Computed values

Calculations on a sheet of Mo2SSe3 (Pmc21) (1 layer) with DFT (LDA) yield a calculated band gap of 1.62 eV. Calculations on the (100) surface plane of SrFeRhAs₂ (I4̄m2) (4.0 Å film) with PBEsol+DMFT yield a calculated band gap of 0.00 eV. With sX-LDA, we obtain for IrBiSb (P21/c) a calculated band gap of 0.00 eV. Calculations on the (110) surface plane of Cu₅Al₄ (I4/mmm) (22.2 Å film) with BEEF-vdW yield a calculated band gap of 0.00 eV. With DFT (r2SCAN), we obtain for ZrGeSi₂O₈ (Pm) a calculated band gap of 2.05 eV. Calculations on NaLiSeO4 (I-4) with hybrid DFT (HSE06) yield a calculated band gap of 6.18 eV. Calculations on the (010) surface plane of IrSb₂ (P2₁/c) (9.8 Å film) with HSE12 yield a calculated band gap of 0.00 eV. Experiment gives bulk IrSb2 (P21/c) a band gap of 0.98 eV (polycrystal, from high-temperature transport measurements). With DFT-PBEsol, we obtain for the (110) surface plane of Zr₂Pt₂GaBi (I4̄2d) (6.7 Å film) a calculated band gap of 0.00 eV. Calculations on Mn2Fe4CoNi5 (Pmm2) with hybrid DFT (HSE06) yield a calculated band gap of 0.00 eV. With MVS, we obtain for the (100) surface of MgLaPd2Al (P4/nmm) (6.4 Å film) a calculated band gap of 0.00 eV. Calculations on the (100) surface plane of URh₂Ge₂ (P4/nmm) (6.2 Å film) with PBEsol+SOC (remark: not the ground state) yield a calculated band gap of 0.00 eV. When bulk URh2Ge2 (phase not stated) is measured, the band gap is 0 eV (a metal, no gap). Calculations on NbPt₃ (Pmmn) with r2SCAN+SOC yield a calculated band gap of 0.00 eV. Calculations on the (112̄0) surface plane of Ni₂CuIn₂ (P3m1) (6.3 Å film) with hybrid DFT (HSE06) yield a calculated band gap of 0.00 eV. With hybrid DFT (HSE06), we obtain for antiperovskite Cu₄N (Pm3̄m) a calculated band gap of 0.00 eV. Calculations on the (010) surface plane of Rh₅Cu (C2/m) (5.6 Å film) with DFT (r2SCAN) yield a calculated band gap of 0.00 eV. With vdW-DF3-opt1, we obtain for a (110) film of CaY2Ru (about 10 Å thick (on the ordered crystal's own axes), with Sr for the outermost Ca) a calculated band gap of 0.00 eV.